First-principles data

DFT-PBEsol gives tetragonal TlAgTe2 (I-4m2) a volume of 28.0 Å3/atom. Experiment gives it a volume of 29.23 Å³/atom (diffraction).
vdW-DF-cx predicts that MgIn2S4 (Imma) has a volume of 22.1 Å3/atom. In experiments on MgIn2S4 (Fd-3m), the volume is 21.80 Å³/atom (diffraction).
revTPSS predicts that Cu3PS4 (Pmn21) has a volume of 17.1 Å3/atom. In experiments on it, the volume is 17.52 Å³/atom (diffraction).
DFT-r2SCAN predicts that chalcopyrite zinc germanium arsenide (I-42d) has a volume of 22.5 Å3/atom. In experiments on ZnGeAs2 (I-42d), the volume is 22.40 Å³/atom (diffraction).